Simulation summary

compound	space group	system	functional	volume [Å³/atom]	measured
InGa4P5	Imm2	+4.5% uniaxial strain along [100]	SevenNet-0 (machine-learned potential)	22.2	-
RuNiSi2	No. 123	at 3 GPa	DFT-PBE	11.9	-
CuNbO3	R-3c	-	DFT-PBE	11.4	CuNbO3 (C2/m): volume = 13.54 Å³/atom (diffraction)
Ca2ZrTeO6	C2/m	-	SevenNet-l3i5 (machine-learned potential)	13.9	-
Ta3V7Ge6	P-62m	-	PET-MAD-S 1.6 (machine-learned potential)	14.6	-
ordered Al0.75Ga0.25As	No. 160	-	DFT-PBEsol	23.3	-
alpha-Sn	Fd-3m	-	LAK	38.1	volume = 34.19 Å³/atom (diffraction)
MoW3S6Se2	No. 8	-	PET-OMAD-S+D3(BJ) (machine-learned potential)	17.0	-